Computed values

Task: estimate the PBEsol result for NiAs-type NiTe (P63/mmc).
Answer: mean atomic volume 18 Å^3/atom
When NiTe (P63/mmc) is measured, the volume is 18.45 Å³/atom (diffraction).

Task: estimate the PBE result for zinc-blende GeC (No. 216).
Answer: mean atomic volume 12 Å^3/atom